tetragonal NiMg in P4/mmm / DFT-PBEsol / volume: 13.6 Å³/atom
rhombohedral MgPb3Se2Te2 in R3m, -1% biaxial strain in the (10-10) plane / DFT (LDA) / volume: 27.9 Å³/atom
tetragonal Cu8Ni in I4/mmm / DFT-r2SCAN / volume: 11.3 Å³/atom
trigonal Cs3F2I in P-3m1 / SevenNet-0 (machine-learned potential) / volume: 37.4 Å³/atom
orthorhombic PtLuSi in Pnma / DFT-PBEsol / volume: 17.4 Å³/atom
Ge5Si in P3m1, -0.8% uniaxial strain along [0001] / GFN1-xTB (tight binding) / volume: 23.9 Å³/atom
VSe2 in R3m, at 3 GPa / HSE06+D3(BJ) / volume: 17.8 Å³/atom
cubic La4SeO3 in Pm-3m / PET-OMAD-S (machine-learned potential) / volume: 20.3 Å³/atom
B1 ZrN, +1.5% biaxial strain in the (111) plane / r2SCAN+D3(BJ) / volume: 12.1 Å³/atom; vs expt.: unstrained ZrN (Fm-3m): volume = 11.99 Å³/atom (diffraction)
hexagonal NiAlP in P63/mmc / DFT-PBEsol / volume: 13.5 Å³/atom
orthorhombic AlAg4 in Immm / DFT-PBEsol / volume: 16.3 Å³/atom
SnSi2 in C2/m / GFN1-xTB (tight binding) / volume: 24.9 Å³/atom
tetragonal AuPt2Mg3 in P4/mmm, +0.75% biaxial strain in the (110) plane / PET-OMAD-S (machine-learned potential) / volume: 16.1 Å³/atom
trigonal Al3Ga3TeSe2S3 in P31m / rVV10 / volume: 25.0 Å³/atom
antifluorite Mg2Si, +3% biaxial strain in the (110) plane / WC / volume: 22.1 Å³/atom; vs expt.: unstrained Mg2Si (Fm-3m): volume = 21.22 Å³/atom (diffraction)
SmRh3B in Pm-3m / PET-OMat-S (machine-learned potential) / volume: 15.1 Å³/atom; vs expt.: volume = 14.76 Å³/atom (diffraction)
orthorhombic SrGe4Se5 in Immm / PET-MAD-S 1.6 (machine-learned potential) / volume: 24.4 Å³/atom
Pd2GeSi in P4mm / DFT-PBEsol / volume: 14.7 Å³/atom
zincblende SiGe, +2.4% biaxial strain in the (110) plane / DFT-HSE06 / volume: 22.2 Å³/atom
orthorhombic SrP in Immm / vdW-DF3-opt2 / volume: 29.5 Å³/atom; vs expt.: SrP (P-62m): volume = 28.14 Å³/atom (diffraction)
trigonal InNaSe2 in P-3m1 / SevenNet-0 (machine-learned potential) / volume: 25.3 Å³/atom; vs expt.: InNaSe2 (R-3m): volume = 23.79 Å³/atom (diffraction)
monoclinic BiSn3Cd3As2Sb3 in Cm / DFT-HSE06 / volume: 33.2 Å³/atom
orthorhombic MoV2O8 in Cmm2 / PET-OMat-S (machine-learned potential) / volume: 13.9 Å³/atom; vs expt.: volume = 13.18 Å³/atom (diffraction)
monoclinic Cd3Zn2S3Te2 in C2 / DFT-r2SCAN / volume: 26.2 Å³/atom
beta-WP2, -2% biaxial strain in the (001) plane / DFT-r2SCAN / volume: 14.4 Å³/atom; vs expt.: unstrained WP2 (Cmc21): volume = 14.64 Å³/atom (diffraction)
trigonal ZnPb2I6 in P-31m / PET-OMAD-S+D3(BJ) (machine-learned potential) / volume: 35.6 Å³/atom
cubic VAlO4 in F-43m, +2% biaxial strain in the (001) plane / MS2 / volume: 21.4 Å³/atom
trigonal Al3Ni2Ru in P-3m1 / HSE03 / volume: 12.3 Å³/atom
trigonal Au2V4CN in P-3m1 / N12 / volume: 12.0 Å³/atom
tetragonal Ru3Ni3Zr4Hf2 in I4/mmm / DFT-PBEsol / volume: 16.4 Å³/atom
trigonal PdNa2C2 in P-3m1, -3.6% uniaxial strain along [0001] / DFT-PBEsol / volume: 17.6 Å³/atom
cubic Ga4As3Bi in P-43m / DFT-r2SCAN / volume: 24.9 Å³/atom